| Crystal | Space group | Case | observed | Functional | Theoretical band gap Eg [eV] |
|---|---|---|---|---|---|
| orthorhombic germanium(IV) sulfide (GeS₂) | No. 43 | uniaxially strained by +1.6% along [010] | unstrained GeS2 (amorphous): optical gap 3.07 eV (298 K, Tauc gap) | DFT-HSE06 | 3.59 |
| Nb8Ir | I4/mmm | - | - | SCAN+rVV10 | 0.00 |
| rock-salt YN | Fm-3m | +1% biaxial strain in the (001) plane | unstrained YN (Fm-3m): band gap 1.5 eV | TASK | 1.03 |
| V2Ir3 | I4/mmm | - | - | HISS | 0.00 |
| ZrPdGe | P-62m | - | - | HSE03 | 0.00 |
| trigonal AlHgSCl | No. 156 | - | - | DD-RSH-CAM | 2.38 |
| orthorhombic PdAg₂S₂ | No. 36 | lattice fixed to that of Na₂PdS₂ | - | r2SCAN+rVV10 | 0.16 |
| CrWPt10 | I4/mmm | - | - | DFT-HSE06 | 0.00 |
| monoclinic HgCu₂SiS₄ | No. 7 | under +4.5% shear between [001] and [010] | - | CAM-B3LYP | 4.75 |
| rhombohedral CuAuBa₂ | No. 160 | under uniaxial strain of +2.4% in the [1-100] direction, other dimensions fixed | - | HSEsol | 0.00 |
| hexagonal CuHg | No. 187 | - | - | DFT-HSE06 | 0.00 |
| monoclinic Ga₂SeTe₂ | No. 9 | - | Ga2SeTe2 (defect zincblende, vacancies without long-range order, F-43m): band gap 1.27 eV (optical transmission and reflectance) | GW (G₀W₀@r2SCAN) | 2.24 |
| 2H-cuprous aluminate | - | uniaxially strained by -4.5% along [1-100] | - | DD-RSH-CAM | 4.22 |
| Ag4Al | Immm | - | - | DFT-HSE06 | 0.00 |
| monoclinic TlKRb₂Cl₄ | No. 10 | lattice fixed to that of Rb₂KTlBr₄ | - | DFT-HSE06 | 5.12 |
| trigonal ordered Hf₀.₈Zr₀.₂S₁.₈Te₀.₂ | No. 156 | uniaxially strained by -1.5% along [11-20] | - | rVV10 | 0.00 |